Computed values

We ran PBEsol on rhombohedral YAlO₃ (yttrium monoaluminate) (space group R32) (remark: without LO-TO splitting) and found that its maximum zone-center phonon frequency (no LO-TO splitting) is 696 cm-1. When B2 PtAl (space group Pm3̄m) is calculated with PBE (remark: without LO-TO splitting), the maximum zone-center phonon frequency (no LO-TO splitting) is 211 cm-1. When orthorhombic Mg₃Cu₅ (space group C222) is calculated with EAM (force field) (remark: without LO-TO splitting), the maximum zone-center phonon frequency (no LO-TO splitting) is 397 cm-1. We ran PBE on trigonal MgZnSe₂ (space group P3m1) (ε_[11̄00] = -1%, uniaxial) (remark: without LO-TO splitting) and found that its maximum zone-center phonon frequency (no LO-TO splitting) is 284 cm-1. When a nanosheet of HfSTe (under an in-plane biaxial strain of +1%) is calculated with MACE-MPA-0 (machine-learned potential) (remark: without LO-TO splitting), the maximum zone-center phonon frequency (no LO-TO splitting) is 256 cm-1. We ran PET-OMAD-S+D3(BJ) (machine-learned potential) on trigonal HgZnSe₂ (space group P3̄m1) (remark: without LO-TO splitting) and found that its maximum zone-center phonon frequency (no LO-TO splitting) is 201 cm-1. We ran PBEsol on trigonal BaSi₂ (barium silicide) (space group P3̄m1) (using the CaSi₂ cell parameters) (remark: without LO-TO splitting) and found that its maximum zone-center phonon frequency (no LO-TO splitting) is 532 cm-1. Experiment gives BaSi2 (orthorhombic, Pnma) a highest zone-centre phonon of 486 cm⁻¹ (film, Raman microscopy). We ran PET-MAD-S 1.6 (machine-learned potential) on tetragonal In₂AsSb (space group P4̄m2) (using the In₂PSb cell parameters) (remark: without LO-TO splitting) and found that its maximum zone-center phonon frequency (no LO-TO splitting) is 215 cm-1. We ran rigid-ion Morse (force field) on cubic BaCaZrTiO₆ (space group F4̄3m) (remark: without LO-TO splitting) and found that its maximum zone-center phonon frequency (no LO-TO splitting) is 919 cm-1. When TiSiC2 (space group P63mc) (-2% biaxial strain in the (0001) plane) is calculated with PET-MAD-S 1.6 (machine-learned potential) (remark: without LO-TO splitting), the maximum zone-center phonon frequency (no LO-TO splitting) is 844 cm-1. We ran r2SCAN on AlZrCN (space group P4/mmm) (remark: without LO-TO splitting) and found that its maximum zone-center phonon frequency (no LO-TO splitting) is 619 cm-1. We ran r2SCAN+D4 on β-trisilicon tetranitride (space group P6₃/m) (remark: without LO-TO splitting) and found that its maximum zone-center phonon frequency (no LO-TO splitting) is 1076 cm-1. When it is measured, the highest zone-centre phonon is 1047 cm⁻¹ (Raman). We ran LDA on wurtzite boron monophosphide (space group P6₃mc) (ε_[112̄0] = +3%, uniaxial) (remark: without LO-TO splitting) and found that its maximum zone-center phonon frequency (no LO-TO splitting) is 807 cm-1. Experimentally, unstrained BP (zinc blende, F-43m) has a highest zone-centre phonon of 794 cm⁻¹ (300 K, Raman scattering). When hexagonal SrAlGa (space group P6̄m2) is calculated with PBEsol (remark: without LO-TO splitting), the maximum zone-center phonon frequency (no LO-TO splitting) is 297 cm-1. We ran LDA on CuPt-type InGaAs₂ (remark: without LO-TO splitting) and found that its maximum zone-center phonon frequency (no LO-TO splitting) is 254 cm-1. When calcite-type vanadium(III) borate is calculated with r2SCAN (remark: without LO-TO splitting), the maximum zone-center phonon frequency (no LO-TO splitting) is 1193 cm-1.